DFT results

hexagonal LaBr3 (space group P63/m) | PBE | E<sub>f</sub>: -2.0 eV atom⁻¹; vs lab value: formation enthalpy -907.3 kJ/mol (powder, 298.15 K, solution calorimetry in HCl)
copper indium selenide (space group Pna2<sub>1</sub>) | HSE06 | theoretical smallest valence-to-conduction band separation at the same k-point: 0.77 eV; vs lab value: CuInSe2 (I-42d): band gap 1.04 eV (298 K)
FeH<sub>2</sub>O<sub>4</sub>Sc (space group Fdd2) | r2SCAN+U | E<sub>f</sub>: -2.1 eV atom⁻¹
La4Gd2Pb2C (space group I4/mmm) | r2SCAN+rVV10, quasi-harmonic to first order | r²SCAN orientation-averaged coefficient of linear thermal expansion at room temperature: 11.7 ×10⁻⁶ K⁻¹ | r²SCAN mean coefficient of linear thermal expansion (CLTE) between 300 and 1000 K: 12.1 ×10⁻⁶ K⁻¹ | thermodynamic Gruneisen parameter γ<sub>th</sub> at room temperature from the r2SCAN meta-GGA: 1.19
Cu<sub>3</sub>Sr<sub>2</sub> (space group R-3m) | r²SCAN | crystal density: 3.92 g/cc | energy above the lowest-energy combination of other phases: 119 meV per atom | E<sub>coh</sub>: 3.01 eV atom⁻¹ | Fermi-level density of states: 0.51 per eV per atom
FeMn<sub>2</sub>O<sub>6</sub>W (space group P1) | r2SCAN+U | highest magnetic moment on any atom: 4.17 Bohr magnetons | magnetization: 0.00 T | lowest energy among non-FM spin configurations, referenced to FM: -27 meV per magnetic atom
Bi<sub>4</sub>Pd<sub>3</sub>Zr<sub>3</sub> (space group I-43d) | PBE | crystal density: 10.49 g/cc | energy above the lowest-energy combination of other phases: 71 meV per atom | E<sub>coh</sub>: 4.42 eV atom⁻¹
Co<sub>4</sub>GaS<sub>8</sub> (space group F-43m) | r²SCAN | crystal density: 4.31 g/cc | energy above the lowest-energy combination of other phases: 42 meV per atom | E<sub>coh</sub>: 4.01 eV atom⁻¹ | Fermi-level density of states: 0.77 per eV per atom
Sc2Cu (space group I4/mmm) | PBE | highest magnetic moment on any atom: 0.10 Bohr magnetons | magnetization: 0.07 T | abs((N_↑ − N_↓)/(N_↑ + N_↓)) at E<sub>F</sub>: 23 % | lowest energy among non-FM spin configurations, referenced to FM: 1 meV per magnetic atom
α-chromium oxide hydroxide (space group R3m) | spin-polarised G₀W₀@r2SCAN | G0W0 quasiparticle energy of the lowest unoccupied d level measured from E<sub>C</sub> (r2SCAN start): 0.00 eV
CoO<sub>4</sub>Sb (space group P2/c) | r2SCAN+U | E<sub>f</sub>: -1.4 eV atom⁻¹
Gd<sub>2</sub>PbPd<sub>2</sub> (space group P4/mbm) | PBE | E<sub>f</sub>: -0.8 eV atom⁻¹
thallous chloride (space group Pm-3m) | DD-RSH-CAM with spin-orbit coupling | theoretical bandgap energy: 2.8 eV; vs lab value: band gap 3.2 eV (cubic)
MnGeAs2 (space group I-42d) | PBE | E<sub>f</sub>: 0.0 eV atom⁻¹
titanium(III) chloride (space group P-31c) | r2SCAN+rVV10 | average volume per atom: 23 Å3/atom; vs lab value: volume 23.93 Å³/atom (diffraction)
Cl<sub>6</sub>CsMn<sub>2</sub> (space group P2<sub>1</sub>/m) | r2SCAN+rVV10 | average volume per atom: 26 Å3/atom
NiAs-type titanium(II) telluride | r²SCAN | average volume per atom: 21 Å3/atom; vs lab value: volume 20.34 Å³/atom (diffraction)
BaZn2Bi2 (space group P4/nmm) | r²SCAN | theoretical bandgap energy: 0.0 eV
Fe<sub>4</sub>NbO<sub>8</sub> (space group Cc) | r2SCAN+U | E<sub>f</sub>: -2.0 eV atom⁻¹
ClGdO<sub>5</sub>Te<sub>2</sub> (space group Cmcm) | r2SCAN+rVV10 | average volume per atom: 19 Å3/atom
BiBrI<sub>5</sub>V (space group P1) | r2SCAN+rVV10 | E<sub>f</sub>: -0.7 eV atom⁻¹
B<sub>3</sub>C<sub>2</sub>Na<sub>5</sub>O<sub>10</sub> (space group P-1) | r²SCAN | electronic part of the relative permittivity at the r²SCAN level: 2.18
AgF<sub>6</sub>KNi<sub>2</sub> (space group P4/mmm) | r2SCAN+U | highest magnetic moment on any atom: 1.72 Bohr magnetons | magnetization: 0.00 T | lowest energy among non-FM spin configurations, referenced to FM: -77 meV per magnetic atom
F<sub>6</sub>MgPb (space group R-3) | HSE06 | theoretical bandgap energy: 5.5 eV